First-principles data

With hybrid DFT (HSE06), we obtain for CuGeO3 (C2/m) a theoretical Eg of 3.94 eV. In the lab, CuGeO3 (orthorhombic chain germanate, Pmma) shows a band gap of 3.5 eV (optical absorption).

Calculations on Zr8C3O2 (C2/m) with DFT (r2SCAN) yield a Zr 4d orbital occupancy per atom of 2.9, a mean energy of the filled zirconium 4d states measured from the Fermi level of -2.35 eV, a C 2p orbital occupancy per atom of 3.2, a mean energy of the filled carbon 2p states measured from the Fermi level of -3.29 eV, an O 2p orbital occupancy per atom of 4.9 and a mean energy of the filled oxygen 2p states measured from the Fermi level of -6.63 eV.

With r2SCAN+rVV10, we obtain for LuSI (Pmmn) a VBM-referenced center of mass of the occupied I 5p partial DOS of -1.39 eV.

Calculations on 119Sn Mössbauer spectroscopy of SnEuI4 (P2/m) with r2SCAN+rVV10 yield a Sn IS vs. CaSnO3 or SnO2 of 4.05 mm/s, a quadrupole splitting (QS) at the Sn site of -0.06 mm/s, an EFG Vzz (Sn) of 0.62 ×10²¹ V/m² and an EFG asymmetry (Sn) of 0.83.

With DFT (r2SCAN), we obtain for SnAuY2 (P2_1/m) an elastic stiffness constant C11 of 135 GPa, an elastic stiffness constant C12 of 46.6 GPa, an elastic stiffness constant C13 of 55.2 GPa, an elastic stiffness constant C22 of 132 GPa, an elastic stiffness constant C23 of 67.4 GPa and an elastic stiffness constant C33 of 97.9 GPa.

With DFT (r2SCAN), we obtain for Sc2MgSi2 (P4/mbm) an ε2^inter(0.5 eV) of 30, an ε2^inter(0.75 eV) of 25, an ε2^inter(1 eV) of 24, an ε2^inter(1.25 eV) of 22, an ε2^inter(1.5 eV) of 17 and an ε2^inter(2 eV) of 23.

Calculations on Mg3Zn2 (Immm) with DFT (r2SCAN) yield an optical reflectivity R at 450 nm of 84 %, an optical reflectivity R at 550 nm of 83 %, an optical reflectivity R at 633 nm of 81 % and an optical reflectivity R at 650 nm of 80 %.

With DFT (r2SCAN), we obtain for Mn22GeC6 (P-1) a C 2p orbital occupancy per atom of 3.5 and a mean energy of the filled carbon 2p states measured from the Fermi level of -5.19 eV.